Mg₄SSe₃ in Amm2
functional: DFT (r2SCAN)
volume: 25.2 Å³ per atom

PbSnCdSe₃ in I4mm, at the lattice parameters of PbSnZnSe₃
functional: PBEsol+SOC
density of states within about 0.2 eV of the Fermi level: 0.085 states/eV per atom

MgB₂Se₄ in I4/m
functional: DFT-PBEsol
elastic constant C13: 9.95 GPa
elastic constant C33: 142.2 GPa
elastic constant C44: 13.93 GPa
Poisson's ratio (Hill average): 0.237
longitudinal speed of sound in a polycrystal: 3.855 km/s
transverse speed of sound in a polycrystal: 2.264 km/s

Ag₂AuSbTe₄ in I4̄2m
functional: BEEF-vdW
volume: 34.8 Å³ per atom

C6H7NO3 in P21/m, at 3 GPa
functional: rVV10
mean electron mass: 2.82 electron masses

SnPb₂STe₂ in Imm2
functional: PET-MAD-S 1.6 (machine-learned potential)
volume: 31.5 Å³ per atom

VB₄ in Immm
functional: hybrid DFT (HSE06)
calculated band gap: 0.00 eV

Pb2CdSnTe4 in R3m
functional: HSE12
calculated smallest direct gap: 1.123 eV

chalcopyrite ZnSnP₂, ε_biax = +2% in the (001) plane
functional: hybrid DFT (HSE06)
strain normal to the (001) plane: -1.911 %

Fe8PtNi in P3m1
functional: DFT (r2SCAN)
energy of formation: 0.10 eV per atom

CoRh₃As₄S₄ in R3
functional: hybrid DFT (HSE06)
volume: 15.6 Å³ per atom

CaPb₂S₃ in I4/mmm
functional: DFT-PBEsol
lowest optical phonon at the zone centre (negative if imaginary): 40.13 cm⁻¹

PtPd₆Cd in P4/mmm
functional: OFR2
calculated band gap: 0.00 eV

SrZrTeO₆ in P312, under 6 GPa
functional: DFT-PBEsol
remark: doubtful
hole mass (harmonic mean over directions): 6.399 m_e

TaCoSe₅ in Cmcm
functional: rVV10
volume: 21.7 Å³ per atom

Sb₃Se₄ in R3̄m
functional: PET-OMAD-S (machine-learned potential)
remark: doubtful: it includes the strain energy of another functional's geometry
energy of formation: -0.18 eV per atom

full-Heusler CrCo₂Ge, ε_biax = -4.5% in the (110) plane
functional: DFT-PBEsol
net moment: 1.00 μB per atom

AsSbSeTe2, sheet
functional: DFT-PBEsol
remark: doubtful
ionization potential: 5.43 eV

TiCr₂AlC₂ in P6₃/mmc, +2% strain along [0001], no Poisson relaxation
functional: hybrid DFT (HSE06)
calculated band gap: 0.00 eV

1T-TaS2 in P-3m1, -1.5% uniaxial strain along [11-20]
functional: r2SCAN+D3(BJ)
mean transverse strain: 0.322 %

NiO₂ in Fm3̄m
functional: MS0
density of states within about 0.2 eV of the Fermi level: 0.744 states/eV per atom
mean Fermi velocity: 2.742 10⁵ m/s

TiIn₇ in Fm3̄m
functional: SevenNet-l3i5 (machine-learned potential)
shear modulus (Hill average): 5.36 GPa
Young's modulus (Hill average): 15.48 GPa
elastic constant C11: 52.79 GPa
elastic constant C12: 44.65 GPa
elastic constant C44: 6.44 GPa
Poisson's ratio (Hill average): 0.446

Ti2SiPTe2 in P-4m2
functional: HSE06+D3(BJ)
bulk modulus: 78 GPa

BaAuSn₃ in I4mm, ε_biax = -2% in the (001) plane
functional: DFT (r2SCAN)
strain normal to the (001) plane: 2.042 %

In₃GaTe₄ in P3m1
functional: r2SCAN+D3(BJ)
hole mass (harmonic mean over directions): 0.181 m_e

ReW₃O₁₂ in Im3̄m
functional: DFT (r2SCAN)
energy of formation: -2.12 eV per atom

Ga₂O₃ in Pbcn
functional: DFT (r2SCAN)
density: 6.585 g/cm³
mean distance to the nearest neighbour: 1.941 Å
lattice constant a: 7.363 Å
lattice constant b: 5.011 Å
lattice constant c: 5.124 Å
shortest distance from Ga to another atom: 1.935 Å
measured: Ga2O3 (α, R-3c): density 6.44 g/cm³ (X-ray density)

SrSnP₂O₈ in C2/m
functional: SevenNet-l3i5 (machine-learned potential)
volume: 13.9 Å³ per atom
measured: SrSnP2O8 (C2/c): volume 13.23 Å³/atom (293 K, diffraction)

Fe3GeN in Cmcm
functional: PET-OMat-S (machine-learned potential)
remark: without LO-TO splitting
top optical phonon: 580 cm⁻¹

In₇N₂P₅ in I4̄m2
functional: LAK
energy of formation: -0.28 eV per atom

Ca₄Ir₄Ga₂SiGe in I4mm
functional: MS-B86bl
remark: doubtful: it includes the strain energy of another functional's geometry
energy of formation: -0.63 eV per atom

full-Heusler MnCo₂Al
functional: PET-OMat-S (machine-learned potential)
longitudinal speed of sound in a polycrystal: 6.989 km/s
transverse speed of sound in a polycrystal: 3.860 km/s
elastic Debye temperature: 567.6 K